DFT results

1. Sc2NbMo3 (R-3m): HSE06 hybrid DFT density of electronic states g(E) within roughly 0.2 eV on either side of the Fermi level 1.091 states/eV per atom, G_VRH 40.30 GPa, Young's modulus E in the Hill approximation 111.5 GPa, elastic constant C11 224.2 GPa, elastic constant C12 140.3 GPa, elastic constant C13 118.1 GPa
2. Mg2Sc2Pd3Pt9 (Fmm2): PET-OMAD-S (machine-learned potential) (remark: without LO-TO splitting) maximum zone-center phonon frequency (no LO-TO splitting) 284 1/cm
3. ordered Sn0.75Ge0.25O2 (Pmmm), (010) biaxial strain, ε = +1%: r2SCAN meta-GGA maximum first-shell O–neighbour separation r_max 2.140 Å, strain perpendicular to the (010) plane -0.409 %
4. carbon dioxide-III (Cmce): DFT-LDA conduction-band effective mass 0.78 m_0
5. FePt2Ga (I4/mmm): DFT (PBEsol) mean atomic volume 13.9 Å³/atom
6. LaAu2Cu2 (I4/mmm): HSE06 hybrid DFT mean atomic volume 20.2 Å³/atom
7. carbon diselenide (CSe2) (Pbcn): GW (G0W0 from HSE06) calculated band gap 4.83 eV
8. WRu2Zn (P4/mmm): RPA@r2SCAN (remark: doubtful: it includes the strain energy of another functional's geometry) formation enthalpy -0.10 eV per atom
9. Mg4Mo3WN8 (Imm2), -3% biaxial strain in the (001) plane: HSE06 hybrid DFT calculated direct gap E_g,dir 2.098 eV
10. Ba6Cu5O15 (R32): HSE06 hybrid DFT magnetic moment per atom 0.27 Bohr magnetons per atom
11. Ge2Ga2S5 (P-3m1): r2SCAN+rVV10 mean atomic volume 19.0 Å³/atom
12. TaNbPdSe6 (Cm): r2SCAN+rVV10 density of electronic states g(E) within roughly 0.2 eV on either side of the Fermi level 0.141 states/eV per atom
13. alpha′-Ag3In (Pm-3m): PET-OMAD-S (machine-learned potential) mean atomic volume 17.8 Å³/atom; vs expt.: volume = 17.79 Å³/atom (diffraction)
14. Li3CeSb2 (P-3m1), shear strain of +1.2% between the [11-20] and [1-100] directions: WC magnetic moment per atom 0.16 Bohr magnetons per atom
15. BC2V6 (R-3), (0001) biaxial strain, ε = -0.5%: SevenNet-0 (machine-learned potential) mean atomic volume 11.0 Å³/atom
16. SnSiO4 (P321): mTASK direction-averaged hole mass m_h (harmonic mean) 1.464 m_0